DFT results

1. LiO3 in Imm2, no. 44: MS0 volume per atom 9.4 Å3/atom [observed: volume = 9.78 Å³/atom (diffraction)]
2. ordered Mg0.25Zn0.75S0.25Se0.75 in Cm, no. 8: DFT-PBEsol (remark: without LO-TO splitting) highest-frequency Γ mode without LO–TO splitting 338 cm^-1
3. GaN, +4.5% [0001]/[1-100] shear strain: DFT-PBEsol lowest q = 0 optical phonon frequency ν_opt (minus sign if imaginary) 137.3 cm^-1, lattice thermal conductivity at 300 K, averaged over x, y and z 207.2 W/(m·K), lattice thermal conductivity κ_⊥ (normal to c) at 300 K 209.9 W/(m·K), lattice thermal conductivity in the c direction at 300 K 201.7 W/(m·K), isotropic average of the lattice thermal conductivity tensor at 300 K in the absence of isotopic disorder 280.0 W/(m·K) [observed: GaN (P63mc): thermal conductivity = 2 W/(cm K), or 200 W/(m K) (single crystal, 1e+18 carriers per cm³, in the basal plane, 298 K, n-type, laser flash), thermal conductivity = 2 W/(cm K) (single crystal, 1e+18 carriers per cm³, along c, 298 K, n-type, laser flash); unstrained GaN (P63mc): thermal conductivity = 2 W/(cm K) (300 K)]
4. HgS6Zn5 in P3m1, no. 156: DFT-HSE06 computed minimum vertical band gap 1.984 eV
5. BaGe2IrRu in I-4m2, no. 119: revTPSS formation energy -0.56 eV/atom
6. NbS3SeSn in P3m1, no. 156: LAK density of states N(E) averaged over approximately E_F ± 0.2 eV 0.400 states/eV per atom
7. Au2WS4 in I-42m: DD-r2SCANH computed band gap E_g 1.49 eV
8. La6O2Pb3 in I4/mmm, no. 139: DFT-PBEsol (remark: without LO-TO splitting) highest-frequency Γ mode without LO–TO splitting 281 cm^-1
9. OSZr2 in P6_3/mmc, no. 194: DFT-HSE06 computed band gap E_g 0.00 eV
10. AsCl6MgRb in P312, no. 149: DFT-PBEsol volume per atom 29.4 Å3/atom
11. Ge2La2Se in R-3m, no. 166, +0.75% [0001]/[11-20] shear strain: DFT (LDA) density of states N(E) averaged over approximately E_F ± 0.2 eV 0.383 states/eV per atom
12. Sr2AgCu in R3m: DFT-PBEsol incompressibility 24 GPa
13. Al2LaY in Amm2, no. 38: DFT-HSE06 computed band gap E_g 0.00 eV
14. InGa3Al2P6 in P3m1: DFT-r2SCAN a-axis lattice constant 3.900 Å, unit cell dimension c 19.34 Å, crystallographic density D_x 3.675 g/cm^3, mean nearest-neighbor separation 2.381 Å
15. AuCu3 in Pmm2, no. 25: DFT (LDA) density of states N(E) averaged over approximately E_F ± 0.2 eV 0.300 states/eV per atom, average Fermi velocity 8.623 10⁵ m/s
16. AuZn in R-3m, no. 166, (4,4) superlattice: optB88-vdW computed band gap E_g 0.00 eV [observed: AuZn (CsCl type, Pm-3m): band gap = 0 eV (a metal, no gap)]
17. ordered InP0.25As0.25Sb0.5 in R3m, no. 160, at 1.5 gigapascals: r2SCANh+SOC volume per atom 29.9 Å3/atom
18. BaCuAlSi2 in I-4m2: DFT-r2SCAN volume per atom 19.8 Å3/atom
19. ordered Sn0.25Ge0.125Si0.625 in P-42m, no. 111, under uniaxial strain of +4.5% in the [110] direction: DFT-r2SCAN average Poisson strain -0.943 %
20. Ca2Cl3O2 in C2/m, no. 12, under uniaxial strain of -3% in the [100] direction: DFT-r2SCAN lowest q = 0 optical phonon frequency ν_opt (minus sign if imaginary) 100.5 cm^-1
21. NbTaVW in F-43m, no. 216: MACE-MPA-0 (machine-learned potential) volume per atom 16.5 Å3/atom
22. ordered HfSi0.75Ge0.25S in I-42m, no. 121: rVV10 volume per atom 17.3 Å3/atom
23. Al2MoRu3 in P4/mmm, no. 123: DFT-PBEsol (remark: without LO-TO splitting) highest-frequency Γ mode without LO–TO splitting 350 cm^-1
24. O6STe in R-3, no. 148: PET-MAD-S 1.6 (machine-learned potential) isotropic shear modulus μ (Hill approximation) 157.8 GPa, Young's modulus (Voigt–Reuss–Hill average) 356.1 GPa, C11 331.2 GPa, C12 -6.15 GPa, C13 107.1 GPa, C33 412.2 GPa
25. AuCdCsSe2 in Cmme, no. 67, -1.5% biaxial strain parallel to (001): MS2 computed minimum vertical band gap 2.232 eV
26. CsLi2F3 in I4/mmm: DFT-PBEsol volume per atom 13.3 Å3/atom
27. Cu2GeS3 in Imm2, no. 44, under uniaxial strain of -1.2% in the [001] direction: DFT-HSE06 strain energy 0.476 meV/atom, uniaxial tensile stress (negative in compression) -0.683 GPa
28. InAl2P2Sb in Cm: DFT-r2SCAN computed minimum vertical band gap 1.392 eV
29. Pd4AuSn in C2/m, +1.5% uniaxial strain along [001]: rev-vdW-DF2 density of states N(E) averaged over approximately E_F ± 0.2 eV 0.417 states/eV per atom, strain energy 1.046 meV/atom, uniaxial tensile stress (negative in compression) 1.343 GPa
30. kesterite Cu2S4SnZn, +1.2% biaxial strain parallel to (001): DFT-PBEsol (remark: without LO-TO splitting) highest-frequency Γ mode without LO–TO splitting 334 cm^-1 [observed: unstrained Cu2S4SnZn (I-4): highest zone-centre phonon = 352 cm⁻¹ (single crystal, polarised Raman scattering)]
31. HfTiS4 in P-3m1, +3.6% biaxial strain in the (0001) plane: HSE06+D3(BJ) computed minimum vertical band gap 1.092 eV
32. AuMgSe4Zn2 in I-42m, no. 121, -1.2% biaxial strain parallel to (001): DFT-HSE06 (remark: without LO-TO splitting) highest-frequency Γ mode without LO–TO splitting 285 cm^-1